Simulation summary

With RPBE, we obtain for the (001) surface plane of karrooite (MgTi2O5) [Cmcm, #63] (15.2 Å thick layer) an electron affinity χ of 3.95 eV.
With PBE, we obtain for a Ge_Al center (next to 8 Al, 2 Nb and 2 Ta) in ordered Ta0.5Nb0.5Al3 [C2/m, #12] (2.78% Ge-doped) a unit cell dimension a of 9.435 Å, a unit-cell parameter b of 3.852 Å, a cell length c of 7.705 Å, an average distance from the dopant site to its 12 nearest neighbors of 2.839 Å and a lattice volume change on a per-atom basis of 0.014 %.
With PBEsol, we obtain for S substituting for F in EuF2 [Fm-3m] (1 in 16) an energy of substitution of 2.73 eV.
With PBE+D3, we obtain for a v_In[0] center in 2H-CuInO2 [P63/mmc, #194] (supercell of 32 atoms) a total spin magnetic moment of the cell of 3.061 μ_B and a highest spin magnetic moment among all atomic sites of 0.255 μ_B.
With LDA, we obtain for the (0001) surface plane of corundum-type In2S3 (5.8 Å thick layer) a mean nearest-neighbour (NN) spacing of 2.428 Å, a distance between the top and bottom atomic planes of the slab of 3.158 Å and a closest atom–atom distance of 2.384 Å.
In experiments on GaAs (F-43m), the volume is 22.59 Å³/atom (diffraction). Calculations on WZ GaAs with PBE yield a cell volume per atom of 23.7 Å³/atom.
With HSE06, we obtain for a free-standing 2D crystal of GeSSe [P3m1, #156] (2-layer) (remark: doubtful: the step to a band edge, which was taken from another method's bands, may not hold here) a calculated E_gap of 0.57 eV.
With PBE, we obtain for a Bi_Zr center in BaZrO3 [R-3m, #166] (14.3% Bi doping, -2% biaxial strain in the (111) plane) a unit cell dimension a of 5.860 Å, a cell length c of 7.534 Å, an average distance from the dopant site to its 6 nearest neighbors of 2.198 Å and a lattice volume change on a per-atom basis of 1.320 %.
With PBEsol, we obtain for the (11-20) surface plane of WC-type MoN [P-6m2, #187] (4.3 Å thick layer) a surface formation energy of 2.37 J m-2.
Calculations on ordered CdSe0.25Te0.75 [Cm, #8] with PBEsol (remark: doubtful: it includes the strain energy of another functional's geometry) yield a ΔH_f of -0.41 eV atom⁻¹.
Calculations on an O_i[0] center in ordered Sn0.5Si0.5O2 [P21, #4] (supercell of 24 atoms) with PBEsol yield a calculated maximum gap around the Fermi energy of 2.188 eV and a calculated energy separation between the highest filled and lowest empty states of 2.188 eV.
With PBE, we obtain for a P_N center (site 4 of 6) in In2GaAl3N6 [P3m1, #156] (1 out of 18) an energy of substitution of 2.24 eV.
With LDA, we obtain for Ca2ZrTiO6 [I4/m, #87] a ΔH_f of -3.61 eV atom⁻¹.
Calculations on the (100) surface of InGa2As3 [Imm2] (4.1 Å film) with HSE06@PBE yield an E_vac − E_VBM of 5.53 eV.
Calculations on HfTi2VO8 [P-1, #2] with AM05 yield a magnetization M of 0.08 μB/atom.
Calculations on the (111) surface of Ba2Si [Fm-3m] (18.5 Å film) with r2SCAN yield an electron affinity χ of 1.58 eV.